Task: estimate the PET-MAD-S 1.6 (machine-learned potential) result for monoclinic TaNbO5 in #11 (under biaxial strain of +1.6% in the (001) plane).
Answer: mean atomic volume 14 Å^3/atom

In the lab, unstrained Pd3Tl (I4/mmm) shows a = 4.107, c = 15.303 Å (X-ray and neutron powder diffraction).
Task: estimate the PBEsol result for ZrAl3-type Pd3Tl (under biaxial strain of +1.5% in the (110) plane).
Answer: cell length a 4.099 Å, c 15.56 Å, calculated density 13.31 g/cm³, mean nearest-neighbour distance 2.820 Å, shortest Pd–neighbor distance in the first coordination shell 2.815 Å and distance from Pd to its farthest first-shell neighbor 2.944 Å